We ran r2SCAN+rVV10 on K2SrAu4 in No. 166 and found that its volume per atom is 26.2 Å^3/atom. When Fe5Co4Ge in No. 166 is calculated with r²SCAN, the volume per atom is 11.4 Å^3/atom. When CaMgHg in No. 62 is calculated with r²SCAN, the volume per atom is 25.8 Å^3/atom. We ran r²SCAN on Cr4GeSe8 in No. 216 and found that its volume per atom is 22.2 Å^3/atom. We ran optB86b-vdW on BiTe in No. 164 and found that its volume per atom is 34.7 Å^3/atom. Measurements on BiTe (P-3m1) find a volume of 33.89 Å³/atom (diffraction). When aragonite CaCO3 in No. 62 is calculated with r²SCAN, the volume per atom is 11.2 Å^3/atom. Experimentally, it has a volume of 12.52 Å³/atom (diffraction). When LaTl2In in No. 123 is calculated with r²SCAN, the volume per atom is 28.3 Å^3/atom. When LaRhO3 in No. 62 is calculated with r2SCANh, the volume per atom is 12.4 Å^3/atom. In experiments on LaRhO3 (Pnma), the volume is 12.43 Å³/atom (294 K, diffraction).